Calculations on ThAu2Hg (space group Cmcm) with r²SCAN yield a formation energy of -0.61 eV/atom.
With r²SCAN, we obtain for TiTc4OsN2 (space group #187) a density of 11.51 g/cm³, an energy above competing phases of 88 meV/atom, a cohesive energy of 6.45 eV/atom and a states at Fermi level of 0.57 per eV per atom.
Calculations on AlVO4 (space group R32) with r2SCAN+rVV10 (remark: or more) yield an electron effective mass of 50.00 m_e.
With r2SCAN+rVV10, we obtain for the (111) face of AuIn (space group #63) a surface energy of 0.82 J/m2.
Calculations on Li on framework Ga in siliceous CHA zeolite with 0 Ge with PBE-D4 yield a binding of N2 of 34.2 kJ/mol, a binding of CO2 of 51.6 kJ/mol and a largest sphere that passes of 3.2 Å.
With r²SCAN, we obtain for SrCu2Se2 (space group #62) a density of 6.06 g/cm³, an energy above competing phases of 35 meV/atom and a cohesive energy of 3.94 eV/atom.
With r2SCAN+rVV10, we obtain for the (11-20) face of RaAuBi (space group #187) a work function of 3.22 eV.
Calculations on Mn3GaC (space group Pm-3m) with r²SCAN yield a formation energy of -0.16 eV/atom.
With r²SCAN, we obtain for a neutral O vacancy defect in potassium bismuthate (space group #201) (in the oxygen-rich limit) a formation energy of 1.57 eV.
With HSE06, we obtain for Al2TeS2 (space group #9) a calculated band gap of 2.20 eV.
Calculations on AcAlN2 (space group P3121) with r2SCAN+rVV10 yield a density of 7.53 g/cm³, an energy above competing phases of -15 meV/atom and a cohesive energy of 5.86 eV/atom.
With r2SCAN+rVV10, we obtain for Y3ScH (space group Pm-3m) a magnetic moment of 0.00 μB/atom.
Calculations on Ni2RhPd2 (space group #107) with r²SCAN yield a volume of 13.2 Å³/atom.
Calculations on calcium magnesium disilicate (space group #1) with r²SCAN yield a volume of 12.1 Å³/atom. Measurements on CaMgSi2O6 (C2/c) find a volume of 10.98 Å³/atom (diffraction).
Calculations on sulvanite-type Cu3TaSe4 (space group P-43m) with HSE06 yield a calculated least direct gap of 3.02 eV.
With r2SCAN+rVV10, we obtain for TlBiF8 (space group #4) a volume of 17.3 Å³/atom.